BaPr$_{2}$NiO$_{5}$ in Immm, #71 by r2SCAN+U -> mean atomic volume 15 A^3/atom [experiment: volume 14.85 Å³/atom (diffraction)]
Th$_{2}$N$_{2}$Te in I4/mmm, #139 by DFT (r2SCAN) -> mean atomic volume 22 A^3/atom [experiment: volume 21.81 Å³/atom (diffraction)]
CuGeAsSe in R3m by r2SCAN+rVV10 -> mean atomic volume 21 A^3/atom
Zr$_{7}$O$_{11}$N$_{2}$ in P1, #1 by hybrid DFT (HSE06) -> mean atomic volume 12 A^3/atom
Nb$_{5}$Ir in Cmmm, #65 by DFT (r2SCAN) -> mean atomic volume 17 A^3/atom
SrRh2Sb2 in P4/nmm by r2SCAN+rVV10 -> mean atomic volume 22 A^3/atom
Ca$_{4}$Bi$_{3}$ in I$\bar{4}$3d, #220 by r2SCAN+rVV10 -> mean atomic volume 32 A^3/atom
ZnAu$_{2}$SnS$_{4}$ in I$\bar{4}$2m, #121 by DFT (r2SCAN) -> mean atomic volume 23 A^3/atom
HfZr$_{5}$Zn$_{4}$ in P4mm, #99 by DFT (r2SCAN) -> mean atomic volume 19 A^3/atom
NaAcS$_{2}$ in R$\bar{3}$m, #166 by DFT (r2SCAN) -> mean atomic volume 27 A^3/atom
SrB4O7 in Pmn21 by hybrid DFT (HSE06) -> mean atomic volume 8 A^3/atom [experiment: volume 8.37 Å³/atom (diffraction)]
Ca$_{4}$Mg$_{3}$H$_{14}$ in P$\bar{6}$2m, #189 by r2SCAN+rVV10 -> mean atomic volume 11 A^3/atom
PbAs$_{3}$ in C2/m, #12 by DFT (r2SCAN) -> mean atomic volume 26 A^3/atom
SmYCo$_{4}$ in F$\bar{4}$3m, #216 by DFT (r2SCAN) -> mean atomic volume 16 A^3/atom
LiSc$_{3}$Ru$_{2}$ in P4/mmm, #123 by DFT (r2SCAN) -> mean atomic volume 19 A^3/atom
Sr$_{5}$Ga$_{6}$O$_{14}$ in P2$_{1}$/c, #14 by DFT (r2SCAN) -> mean atomic volume 15 A^3/atom
HfRuGe in P$\bar{6}$2m, #189 by DFT (r2SCAN) -> mean atomic volume 16 A^3/atom
monoclinic Y$_{2}$MoO$_{6}$ by DFT (r2SCAN) -> mean atomic volume 13 A^3/atom [experiment: volume 12.70 Å³/atom (diffraction)]
Li$_{3}$Bi$_{5}$(PO$_{4}$)$_{6}$ in P1, #1 by r2SCAN+rVV10 -> mean atomic volume 13 A^3/atom
Hf$_{4}$Se in P2/c, #13 by DFT (r2SCAN) -> mean atomic volume 23 A^3/atom
zinc-blende CdSe in F-43m by DFT (r2SCAN) -> mean atomic volume 29 A^3/atom [experiment: CdSe (P63mc): volume 28.05 Å³/atom (diffraction)]
Hf3PtN in Cmcm by DFT (r2SCAN) -> mean atomic volume 16 A^3/atom
RuPt$_{3}$ in P4/mmm, #123 by DFT (r2SCAN) -> mean atomic volume 15 A^3/atom
Sr2GdMoO6 in P21/c by r2SCAN+U -> mean atomic volume 14 A^3/atom
zinc-blende beryllium polonide by hybrid DFT (HSE06) -> mean atomic volume 25 A^3/atom
Hf$_{2}$Mo$_{2}$C$_{3}$ in R$\bar{3}$m, #166 by DFT (r2SCAN) -> mean atomic volume 12 A^3/atom
ZrNbGa in I4/mmm, #139 by DFT (r2SCAN) -> mean atomic volume 19 A^3/atom
Tl$_{2}$BaO$_{2}$ in R$\bar{3}$m, #166 by DFT (r2SCAN) -> mean atomic volume 23 A^3/atom
Li$_{5}$F$_{2}$ in R$\bar{3}$m, #166 by r2SCAN+rVV10 -> mean atomic volume 13 A^3/atom
PbIn$_{2}$O$_{5}$ in Pnma, #62 by DFT (r2SCAN) -> mean atomic volume 13 A^3/atom
Li$_{8}$Mg in I4/mmm, #139 by DFT (r2SCAN) -> mean atomic volume 21 A^3/atom
ZrP$_{2}$ (zirconium diphosphide) in Pnma, #62 by DFT (r2SCAN) -> mean atomic volume 17 A^3/atom [experiment: volume 16.69 Å³/atom (diffraction)]